A neutral Te-on-In antisite defect in InGaSeTe in R3m (under +1% of biaxial strain in the (0001) plane (on the ordered crystal's own axes), 28-atom cell, from the pure elements) was studied in MACE-MPA-0+D3(BJ) (machine-learned potential), where its formation energy E_f equals 1.79 eV. The (11-20) surface of AgInSn in P3m1 (8.7 Å film) was studied in r2SCAN+D3(BJ) (remark: doubtful: it includes the strain energy of another functional's geometry), where its surface energy per unit area equals 0.62 J m⁻². Within GGA-PBEsol, a neutral Co vacancy in delafossite PdCoO2 in R-3m (28-atom cell) is found to have an electronic DOS in a window of about ±0.4 eV centered on the Fermi energy of 0.545 states/eV per atom. Within GGA-PBEsol, a (110)-oriented Fe2RhCo surface in P4/mmm (6.1 Å film) is found to have an electronic DOS in a window of about ±0.2 eV centered on the Fermi energy of 0.736 states/eV per atom, a spin polarisation near the Fermi level of -51.90 % and a max. atomic spin moment ms of 2.993 Bohr magnetons. In experiments on AlN (P63mc), the band gap is 6.2 eV (adamantine, 300 K). wurtzite AlN in P63mc was studied in revPBE+D3(BJ), where its theoretical direct band gap equals 4.278 eV. A (001) film of AlTaO4 (about 10 Å thick) was studied in HSEsol, where its VBM depth below vacuum equals 8.01 eV. A (110)-oriented surface of titanium monosilicide (TiSi) in Fm-3m (9.0 Å film) was studied in GGA-PBE, where its electronic DOS in a window of about ±0.2 eV centered on the Fermi energy equals 0.695 states/eV per atom. The (110) surface of C in Fd-3m (7.5 Å film, hydrogen-capped) was studied in GGA-PBE, where its conduction band minimum below the vacuum level equals 1.05 eV. a (11-20)-oriented HfMoN2 surface in P-6m2 (8.9 Å film) was studied in GGA-PBEsol, where its average nearest-neighbour interatomic distance equals 2.095 Å, its slab thickness between the outermost nuclei equals 7.521 Å and its closest atom–atom distance equals 2.024 Å. Within LDA, GeSi3C3Sn in Pm is found to have an electronic DOS in a window of about ±0.4 eV centered on the Fermi energy of 0.085 states/eV per atom. ordered InSe0.5S0.5 in P3m1 was studied in LDA, where its theoretical direct band gap equals 0.312 eV. Within GGA-PBE, a slab model of the (11-20) surface of scandium diboride (ScB2) (about 11 Å thick, with Hf for the outermost Sc) is found to have a work function Φ of 4.07 eV. When TiC (Fm-3m) is measured, the mean surface energy is 1.19 J/m² (face). a (001)-oriented rock salt titanium carbide surface (10.7 Å film) was studied in GGA-PBE, where its surface energy per unit area equals 1.64 J m⁻². Within EAM (force field), AgCuAl3 in P3m1 is found to have a C11 of 54.68 GPa, a C12 of 94.16 GPa, a C13 of 60.43 GPa, a C33 of 121.5 GPa and a C44 of 5.30 GPa. Experiment gives YBi (Fm-3m) a formation enthalpy of -44 kcal/mol (NaCl type). Within r²SCAN, rock-salt YBi in Fm-3m is found to have a ΔHf of -1.14 eV atom⁻¹. Within PET-OMat-S (machine-learned potential), a (110)-oriented HfNiSi surface in F-43m (4.0 Å film) is found to have a surface energy per unit area of 2.07 J m⁻². Within revPBE, a (100)-oriented LaIrGe3 surface in I4mm (6.7 Å film) is found to have a work function Φ of 3.79 eV. A slab model of the (0001) surface of silicon nitride (Si3N4) (about 7 Å thick) was studied in PW91, where its conduction band minimum below the vacuum level equals 3.95 eV. a (11-20)-oriented CaGaAl2As surface in P3m1 (6.3 Å film) was studied in LDA (remark: doubtful: it includes the strain energy of another functional's geometry), where its surface energy per unit area equals 0.91 J m⁻². A substitutional O impurity at the N site (next to 4 Sc and 2 Y) in YSc4N5 in I4/m (5% O) was studied in r²SCAN, where its theoretical max. energy gap near EF equals 0.518 eV and its theoretical HOMO-LUMO gap equals 0.000 eV. When GaS (P63/mmc) is measured, the ionisation energy is 6.5 eV (ultraviolet photoemission in ultrahigh vacuum). Within HSE06@PBE, an atomically thin sheet of 2H-gallium(II) sulfide (1 layer) is found to have a VBM depth below vacuum of 6.85 eV. Within GGA-PBEsol, Hg substituting for Au in AuCuSn2 in P-3m1 (16.7% Hg) is found to have a length of lattice vector a of 4.261 Å, a unit-cell parameter c of 5.242 Å, an average distance from the dopant site to its 8 nearest neighbors of 2.857 Å and a volumetric strain based on volume per atom of 1.554 %. edgarbaileyite (Hg6Si2O7) was studied in HSE06@PBE, where its theoretical max. energy gap near EF equals 2.127 eV and its theoretical HOMO-LUMO gap equals 2.127 eV. Within optB88-vdW, a neutral N-site vacancy (site 4 of 4) in Ti7NbN8 in C2/m (32-atom cell) is found to have an electronic DOS in a window of about ±0.4 eV centered on the Fermi energy of 0.427 states/eV per atom.